HSE06+D3(BJ) predicts that C24H28N2O4 [C2/c, #15] has a conduction-band effective mass of 1.71 m_0.
WC predicts that 9R-ZnS [R3m] has a conduction-band effective mass of 0.17 m_0. In experiments on ZnS (phase not stated), the electron mass is 0.28 m_e (300 K).
rVV10 predicts that Ti2MnFeIr2Al2 [P-4m2, #115] has a lowest optical-branch frequency at the BZ center (negative for an imaginary mode) of 121.3 cm⁻¹.
PBEsol+U predicts that Cs2PtBr6 [Fm-3m, #225] (fixed Cs2NpBr6 cell) has a G_VRH of 3.89 GPa, a Hill-averaged Young's modulus of 9.27 GPa, an elastic modulus C11 of 9.78 GPa, an elastic modulus C12 of 2.60 GPa and an elastic modulus C44 of 4.10 GPa.
G0W0+BSE predicts that C12H14Cl2N2O8 [P-1, #2] (under 3 GPa) has an E_b (lowest direct exciton) of 1.047 eV, an excitation energy of the lowest-lying bright excitonic state of 5.066 eV and a refractive index at λ = 589 nm from the Bethe–Salpeter equation of 1.726.
r²SCAN gives Ta2C3 [Cmcm, #63] (fixed Ta2B3 cell) an average nearest-neighbour interatomic distance of 1.847 Å and an average C-site bond length (first coordination sphere) of 1.902 Å.
HSE predicts that MgCdS2 [P4/mmm] has a computed band gap of 1.23 eV.
r2SCAN+D3(BJ)+SOC gives Ba2Nb5O9 [P4/mmm, #123] (biaxially strained by +2.25% in the (100) plane, cell otherwise fixed) a DOS near E_F (about ±0.4 eV) of 0.181 states/eV per atom, a strain energy E_s of 18.56 meV/atom and a direction-averaged in-plane stress σ_ip (positive for tension) of 9.345 GPa.
r²SCAN gives CuGaOSe [P3m1] a heat of formation of -0.68 eV per atom.
GGA-PBEsol predicts that Sr3SnH2 [Cmcm, #63] has a G_VRH of 19.35 GPa, a Hill-averaged Young's modulus of 47.77 GPa, a ν_H of 0.234, a longitudinal sound speed in the polycrystalline material of 3.703 km/s, a S-wave velocity of the polycrystalline material of 2.181 km/s and a Debye temperature from elastic constants of 242.6 K.
GFN1-xTB (tight binding) gives InAl3P3As [P3m1] (on the lattice of GaAl3P3As) a bulk elastic modulus of 82 GPa.
PET-OMAD-S (machine-learned potential) gives Hf4TeSe3 [C2, #5] ((010) plane strained biaxially by -0.8%) a cell volume per atom of 19.8 A^3/atom.
r²SCAN predicts that HfNb3CN2 [Imm2] has a unit-cell parameter a of 4.440 Å, a b of 4.469 Å, a lattice parameter c of 8.802 Å, a ρ of 9.455 g/cm³ and an average nearest-neighbour interatomic distance of 2.158 Å.
PBEsol+D3(BJ) gives MgSnF6 [P312, #149] a lowest optical-branch frequency at the BZ center (negative for an imaginary mode) of 127.7 cm⁻¹.
GGA-PBEsol gives ScCu2Co [P4/mmm, #123] a ρ of 7.477 g/cm³, an average nearest-neighbour interatomic distance of 2.544 Å, a unit-cell parameter a of 3.597 Å, a lattice parameter c of 3.964 Å and an average nearest-neighbor distance at the 12-coordinate Cu site of 2.632 Å.
SCAN gives PbTi2RuO6 [Fm-3m] (at 8 GPa) (remark: doubtful: a missing or small moment may come from starting with too little spin, or none) a net magnetic moment μ of 0.00 μB/atom.
HSE predicts that NbHfSTe3 [P3m1] has a computed band gap of 0.00 eV.
LDA predicts that c-TiS2 ((110) plane strained biaxially by -1%) has a computed band gap of 0.00 eV. Experiment gives TiS2 (P-3m1) a band gap of 0.3 eV (give or take 0.1, an indirect gap, at an unstated temperature, by angle-resolved photoemission, on a nearly stoichiometric sample).
r²SCAN predicts that GeSn3S7Se [R3m, #160] (remark: doubtful) has a directionally averaged hole effective mass (harmonic mean) of 0.823 m_0.
GGA-PBEsol predicts that Ti5Co4Ag [P4/mmm, #123] has a DOS near E_F (about ±0.2 eV) of 1.123 states/eV per atom, a spin polarisation of the electronic states near the Fermi level of 15.32 % and a largest local spin magnetic moment μ_spin of 0.655 μB.
r²SCAN gives Sn3Ge2Si7 [Cm, #8] a cell volume per atom of 23.7 A^3/atom.
SevenNet-0 (machine-learned potential) predicts that BaNbP2O8 [P-3m1, #164] has an elastic modulus C44 of 16.71 GPa, a ν_H of 0.376, a longitudinal sound speed in the polycrystalline material of 4.770 km/s, a S-wave velocity of the polycrystalline material of 2.127 km/s and a Debye temperature from elastic constants of 287.9 K.
GGA-PBEsol gives Sr3NbFe2O9 [P-3m1, #164] a cell volume per atom of 11.6 A^3/atom.
r²SCAN predicts that HfPdCo [I4mm, #107] has a longitudinal sound speed in the polycrystalline material of 4.488 km/s, a S-wave velocity of the polycrystalline material of 2.288 km/s and a Debye temperature from elastic constants of 304.6 K.
r²SCAN gives VFe2C [Pna21] (-1.5% uniaxial strain along [100]) (remark: doubtful) a net magnetic moment μ of 0.84 μB/atom.
GGA-PBEsol predicts that NaCl [R3m] (+3% biaxial strain in the (11-20) plane, other dimensions held) has a computed minimum vertical band gap of 4.695 eV. Measurements on unstrained NaCl (Fm-3m) find a band gap of 8.75 eV (at an uncertain temperature).
SevenNet-0 (machine-learned potential) predicts that AuRhS2 [P63/mmc, #194] has a heat of formation of -0.35 eV per atom.
PET-OMAD-S (machine-learned potential) gives SnHg4S5 [P3m1, #156] a cell volume per atom of 26.6 A^3/atom.
TPSS predicts that InAlPAs [Pmm2, #25] has a computed minimum vertical band gap of 1.125 eV.
r2SCAN+D3(BJ) gives C2H6Zn [P21/c] (at 2 GPa) a conduction-band effective mass of 1.74 m_0.
GGA-PBEsol predicts that Co5Ru2 [C2/m, #12] has a ρ of 10.76 g/cm³, an average nearest-neighbour interatomic distance of 2.470 Å, a unit-cell parameter a of 7.885 Å, a b of 3.510 Å, a lattice parameter c of 5.592 Å and a lattice parameter β (conventional cell) of 97.66 deg.
MACE-MPA-0 (machine-learned potential) predicts that Y4SnPTe2 [Imma] (C2/m order with 62% unlike pairs) has a bulk elastic modulus of 60 GPa.